Compound; Symmetry; System; Method; Remark; Result; measured
beta-gallium(II) selenide; P63/mmc; -; HSE12; -; "calculated widest DOS gap near the Fermi level E_F 2.187 eV; calculated HOMO-LUMO energy gap ΔE_HL 2.187 eV"; band gap 2.0 eV
Sc3In3Ga2N8; C2/m; phosphorus substituting for nitrogen (site 5 of 5), 1 out of 24; HSE06; -; "calculated widest DOS gap near the Fermi level E_F 1.687 eV; calculated HOMO-LUMO energy gap ΔE_HL 1.687 eV"; -
lime (calcia); -; tellurium substituting for calcium, 1 out of 16; HISS; doubtful: the run may have ended in a false, metastable or unconverged electronic or spin state; "calculated widest DOS gap near the Fermi level E_F 2.108 eV; calculated HOMO-LUMO energy gap ΔE_HL 2.108 eV; total spin moment m_s of the cell 2 Bohr magnetons; maximum atom-resolved spin moment 0.565 Bohr magnetons"; undoped CaO (Fm-3m): band gap 7.0 eV
Mg2Mo3O8; P63mc; La substituting for Mo, 1 in 6; r2SCAN; doubtful: the cells may differ in a second way, such as a distortion that only some of them made, so their differences needn't come from the stated change; "calculated widest DOS gap near the Fermi level E_F 0.676 eV; calculated HOMO-LUMO energy gap ΔE_HL 0.000 eV"; -
LuScS2Br2; -; 2D sheet; HSE06; -; "calculated widest DOS gap near the Fermi level E_F 3.383 eV; calculated HOMO-LUMO energy gap ΔE_HL 3.383 eV"; -
3R-ScCuO2; -; rhodium substituting for copper, 1 out of 13; HSE06; doubtful; "calculated widest DOS gap near the Fermi level E_F 1.657 eV; calculated HOMO-LUMO energy gap ΔE_HL 1.383 eV; total spin moment m_s of the cell 0.000 Bohr magnetons; maximum atom-resolved spin moment 0.000 Bohr magnetons"; undoped ScCuO2 (3-layer polytype, R-3m): optical gap 3.88 eV (powder, UV-vis absorption spectra)
cadmium pyroborate; P-1; aluminum substituting for cadmium (site 2 of 2), 1 out of 8; PBEsol; -; "calculated widest DOS gap near the Fermi level E_F 2.409 eV; calculated HOMO-LUMO energy gap ΔE_HL 0.000 eV"; -
Na2LiRhH6; P-3m1; cadmium substituting for sodium, 1 out of 6; r2SCAN+rVV10; -; "calculated widest DOS gap near the Fermi level E_F 2.751 eV; calculated HOMO-LUMO energy gap ΔE_HL 0.000 eV"; -